Within r²SCANh, SrCaAuBi in P4/nmm, no. 129 is found to have a V/N of 29.4 Å3/atom. Within r2SCAN meta-GGA, ZnAl2SiN4 in I-42m is found to have a ΔE$_f$ of -1.29 eV/atom. Within r²SCAN's bands fitted to HSE06's (with spin-orbit coupling), In$_2$GaAlSiTe$_4$ in P1, no. 1 (temperature: 600, bands: hse06, carriers: holes, doping: 19) is found to have an input bandgap (HSE06+SOC) of 1.70 eV. Within r²SCAN0, HgSi$_2$O$_5$ in P$\bar{1}$, no. 2 is found to have a calculated band gap of 6.31 eV. Within Boltzmann equation in the hybrid HSE06, NbCoSn in F-43m (temperature: 300) is found to have a HSE06-BTE ⟨κ$_l$⟩ at 300 K of 23.90 W m-1 K-1, a min. principal κ$_L$ (300 K, BTE, HSE06) of 23.90 W m-1 K-1, a HSE06 Boltzmann-transport lattice thermal conductivity anisotropy (highest/lowest direction) at 300 K of 1.00, a phonon ⟨Γ/ω⟩ at 300 K (HSE06, BTE) of 0.57 % and a HSE06 BTE fraction of phonon thermal conductivity arising from intermode tunneling at 300 K of 0.56 %. Experiment gives it a thermal conductivity of 10.8 W/(m K) (polycrystal, 95% dense, 295 K, less the electrons' part, laser flash). Within Boltzmann equation in r²SCAN, ordered Ge$_{0.0625}$Si$_{0.9375}$C in I$\bar{4}$3m, no. 217 (temperature: 300) is found to have a r2SCAN BTE mode-averaged phonon linewidth normalized by frequency at 300 K of 0.14 %. alpha-KrF$_2$ was studied in rev-vdW-DF2, where its ΔE$_f$ equals -0.19 eV/atom. Experiment gives KrF2 (solid) a formation enthalpy of 15.5 kJ/mol, or 0.0535 eV/atom (298 K). Within r²SCAN+rVV10, GeSiB5 in C2 is found to have a ΔE$_f$ of 0.01 eV/atom. Within r2SCAN meta-GGA, BaFeN$_3$ in Cmcm, no. 63 is found to have a calculated band gap of 0.43 eV. Within Ziman's formula (on r²SCAN's electron-phonon coupling, with PBEsol's spin-orbit correction), YSnGe in Cmcm (spin-orbit: if heavy) is found to have a r2SCAN phonon-limited temperature coefficient of resistivity α at 300 K with any correction for spin-orbit coupling of 0.352 % per K. ZrMnCo4Ga2 in R-3m was studied in r2SCAN meta-GGA, where its V/N equals 12.6 Å3/atom. Within perturbation theory (r²SCAN), BiInSe in Pnma, no. 62 (temperature: 600, bands: hse06, carriers: electrons, doping: 19) is found to have a high-frequency dielectric constant used as input to AMSET of 12.6.